Within r²SCAN+D3(BJ), cubic antiperovskite Sr₃SiO (remark: doubtful: the gap is so narrow that the bands may be crossed or inverted) is found to have a calculated smallest direct gap of 0.093 eV. When Sr3SiO (Pnma) is measured, the optical gap is 0.84 eV (from a Tauc plot for a direct gap, at room temperature, by diffuse reflectance, on a pressed powder).
Within DFT (PBEsol), cubic copper(I) tetracyanoborate (space group P4̄3m, cubic) (-4.5% [001] uniaxial strain) is found to have a lowest zone-centre optic mode frequency (negative when imaginary) of 86.22 cm-1, an orientationally averaged electronic relative permittivity εr,∞ of 3.280, a polarization-averaged long-wavelength refractive index of 1.811 and a ne − no of -0.050.
Within hybrid DFT (HSE06), orthorhombic strontium orthostannate (space group Cmce, orthorhombic) (at 5 GPa) is found to have a cell volume per atom of 14.3 Å³ per atom.
orthorhombic MgNiO₂ (space group Pmmm, orthorhombic) (-3% [001] uniaxial strain) was studied in hybrid DFT (HSE06), where its unit-cell edge length a equals 2.980 angstrom, its b-axis length equals 2.982 angstrom, its c-axis length equals 4.051 angstrom, its density ρ equals 5.304 g/cm3, its mean distance to the closest neighbouring atom equals 2.025 angstrom and its minimum first-shell distance around Mg equals 2.025 angstrom.
Within DFT (PBEsol), tetragonal Ba₂SSe (space group P4/mmm, tetragonal) (at the lattice parameters of Sr₂SSe) is found to have a calculated smallest direct gap of 1.446 eV.
GaBP2 (space group P3m1) (+1% uniaxial strain along [1-100]) was studied in DFT (PBEsol), where its total energy per atom referenced to zero strain equals 0.943 meV atom⁻¹ and its uniaxial stress (tension positive) equals 1.975 GPa.
tetragonal Al₂CS (space group P4̄m2, tetragonal) (at 6 GPa) was studied in AK13, where its calculated smallest direct gap equals 1.935 eV.
Within PET-OMat-S (machine-learned potential), Ba2ZrSnO6 (space group Fm-3m) is found to have a cell volume per atom of 14.9 Å³ per atom.